Simulation summary

Pb<sub>3</sub>HfTi<sub>2</sub>O<sub>9</sub> (space group Pmm2, no. 25) | SevenNet-l3i5 (machine-learned potential) | bulk modulus B: 65 GPa
NbP (space group P63/mmc), started as NiAs type | PET-MAD-S 1.6 (machine-learned potential) | bulk modulus B: 171 GPa; vs observed: NbP (I41md): bulk modulus 207 GPa (synchrotron XRD in a diamond anvil cell)
Li<sub>2</sub>AgAl (space group F-43m, no. 216) | rev-vdW-DF2 | bulk modulus B: 50 GPa
Ga<sub>3</sub>PAs<sub>2</sub> (space group P3m1, no. 156) | MACE-MPA-0 (machine-learned potential) | bulk modulus B: 71 GPa
Ba2SrTi3O9 (space group P3m1) | DFT (PBE) | bulk modulus B: 103 GPa
rocksalt hafnium nitride | r2SCAN+rVV10 | bulk modulus B: 289 GPa; vs observed: bulk modulus 260 GPa
NbMo (space group Pm-3m) | DFT (PBE) | bulk modulus B: 217 GPa
Ti2SSe3 (space group P3m1) | PBE+D3(BJ) | bulk modulus B: 45 GPa
rocksalt scandium nitride (space group Fm-3m, no. 225) | DFT (LDA) | bulk modulus B: 230 GPa; vs observed: bulk modulus 221 GPa (powder, synchrotron XRD in a diamond anvil cell to 53.9 GPa)
Hf<sub>3</sub>Si<sub>3</sub>N<sub>8</sub> (space group R-3m, no. 166) | PET-OMat-S+D3(BJ) (machine-learned potential) | bulk modulus B: 232 GPa
Hf2GeSiO8 (space group I-4) | DFT (PBEsol) | bulk modulus B: 246 GPa
ordered Si<sub>0.5</sub>Ge<sub>0.5</sub> (space group P-6m2, no. 187) | DFT (PBEsol) | bulk modulus B: 82 GPa
Ti3Pd4NiSi8 (space group Pm) | PET-OMat-S (machine-learned potential) | bulk modulus B: 141 GPa
SnAl<sub>2</sub>HfO<sub>6</sub> (space group P4/mmm, no. 123) | DFT (PBE) | bulk modulus B: 195 GPa
Nb4CrC2N3 (space group P-6m2) | PET-OMat-S (machine-learned potential) | bulk modulus B: 308 GPa
Ga4PSb3 (space group Pmm2) | DFT (PBEsol) | bulk modulus B: 57 GPa
α-iron | SevenNet-l3i5 (machine-learned potential) | bulk modulus B: 103 GPa; vs observed: bulk modulus 160 GPa (bcc)
Zn<sub>3</sub>Al<sub>2</sub>O<sub>6</sub> (space group R3m, no. 160) | SevenNet-l3i5 (machine-learned potential) | bulk modulus B: 165 GPa
ordered Cd<sub>0.4</sub>Zn<sub>0.6</sub>Se<sub>0.2</sub>Te<sub>0.8</sub> (space group Imm2, no. 44) | Stillinger-Weber (force field) | bulk modulus B: 51 GPa
Cd4Mg2S5Te (space group P3m1) | DFT (PBE) | bulk modulus B: 49 GPa
ordered Hg<sub>0.875</sub>Zn<sub>0.125</sub>Se<sub>0.375</sub>Te<sub>0.625</sub> (space group R3m, no. 160) | PET-OMAD-S (machine-learned potential) | bulk modulus B: 44 GPa
La<sub>2</sub>ScAlO<sub>6</sub> (space group P4/mmm, no. 123) | DFT (PBEsol) | bulk modulus B: 186 GPa
L12 PdAu3 (space group Pm-3m) | DFT (PBE) | bulk modulus B: 143 GPa
TiAl2 (space group I4/mmm) | DFT (PBE) | bulk modulus B: 101 GPa